Compound	Symmetry	Case	measured	Theory	Remark	Result
As4 Ga3 In1	Amm2	tin-on-indium substitution (Sn_In), 1/4 substitution	-	LDA	doubtful: it includes the strain energy of another functional's geometry	energy of substitution 0.7 eV
(0 0 1) perovskite GdScO3 surface	-	10.9 Å thin film	-	r2SCAN	-	total magnetic moment per atom 1.4 μB per atom
(0 1 0) Mg1 Si1 surface	P-1	11.5 Å thin film	-	PBEsol	-	surface energy σ 0.8 J m-2
(1 0 0) tetragonal ZrO2 surface	-	5.4 Å thin film	ZrO2 (phase not stated): electron affinity 2.07 eV	PBEsol	-	CBM depth below vacuum 2.2 eV
(1 1 0) Ti1 W6 surface	C2/m	13.0 Å thin film	-	PBEsol	-	work function φ 4.6 eV
(0 1 0) Ge1 O4 Sn1 surface	P2_1/c	9.4 Å thin film	-	PBE	-	average nearest-neighbor distance ⟨dNN⟩ 1.910 Å; distance between the top and bottom atomic planes of the slab 9.107 Å; shortest interatomic distance 1.825 Å
6R-TaS2	R3m	sheet, 3 layers	TaS2 (P63/mmc): work function 5.6 eV	rev-vdW-DF2	-	work function φ 6.1 eV
Sn3ZnO4	Pmm2	-	-	MACE-MPA-0+D3(BJ) (machine-learned potential)	-	frequency of the lowest Γ-point optical mode (negative values denote imaginary frequencies) 61.91 cm⁻¹
(1 0 0) Cl1 K1 O3 surface	Pnma	13.8 Å thin film	bulk Cl1 K1 O3 (P21/m): band gap 8.0 eV (reflection and photoemission yield spectra)	HSE06@PBE	-	calculated direct band gap 7.019 eV
(1 1 1) Pt3 V1 surface	Pm-3m	11.3 Å thin film	-	r2SCAN	-	D(E) averaged from about 0.2 eV below to about 0.2 eV above EF 1.022 states/eV per atom; degree of spin polarisation around EF 47.58 %; largest local spin magnetic moment μ_spin 1.856 μB
(1 0 0) Hf1 O4 Ti1 surface	I-4m2	3.9 Å thin film	-	PBEsol+U	-	VBM depth below vacuum 7.2 eV
SnGeSeTe	R3m	-	-	r²SCAN+SOC	doubtful: the gap is so narrow that the bands may be inverted	electron effective mass m* 0.12 m0
(1 1 0) Hf1 S4 Sn1 surface	Imma	7.7 Å thin film	-	PBE	-	CBM depth below vacuum 5.2 eV
Ga3AlSb2As2	Pm	-	-	PBEsol	doubtful: the gap is so narrow that the bands may be inverted	electron effective mass m* 0.03 m0
Cl6 Lu1 Y1	P-6	neutral interstitial oxygen atom (O_i), simulation box of 24 atoms	-	r2SCAN	-	greatest distance moved by any host atom 0.967 Å
(1 1 1) fcc Ag surface	-	16.4 Å thin film	bulk Ag (Fm-3m): band gap 0 eV (a metal, no gap)	PBE+D3	-	calculated energy band gap 0.0 eV
Nb2InC MAX phase	-	neutral niobium-on-indium antisite (Nb_In), simulation box of 32 atoms	-	PBE	-	D(E) averaged from about 0.4 eV below to about 0.4 eV above EF 0.449 states/eV per atom
Ag1 Ni2 Sn1	Fm-3m	copper-on-nickel substitution (Cu_Ni), 1/16 substitution	-	PBE	-	lattice parameter along the a axis 6.202 Å; mean distance between the dopant and its 8 nearest neighbours 2.705 Å; relative change in volume per atom 0.466 %
Ag4 In1 Mg3	R-3m	lithium-on-silver substitution (Li_Ag) (14-fold site), 1/16 substitution	-	PBEsol	-	D(E) averaged from about 0.4 eV below to about 0.4 eV above EF 0.263 states/eV per atom
(1 0 0) Ge1 Si1 W1 surface	I4mm	6.6 Å thin film	-	LDA	doubtful: it includes the strain energy of another functional's geometry	surface energy σ 2.7 J m-2
As2 Ga1 In2 Sb1	P3m1	-	-	LDA	doubtful: it includes the strain energy of another functional's geometry	formation energy from the elements -0.2 eV atom⁻¹
Ba2 Cl2 P1 Rb1	P-6m2	-	-	PBEsol	-	Voigt–Reuss–Hill shear modulus 12.37 GPa; isotropic Young's modulus in the Voigt–Reuss–Hill (VRH) scheme 31.93 GPa; elastic stiffness constant C11 44.19 GPa; elastic stiffness constant C12 20.96 GPa; elastic stiffness constant C13 12.52 GPa
Hf1 S3 Sn1	Pnma	-	-	LDA	-	formation energy from the elements -1.3 eV atom⁻¹
(0 1 0) Ag1 F4 H2 Na1 surface	C2/m	7.0 Å thin film	-	HSEsol	-	calculated direct band gap 4.737 eV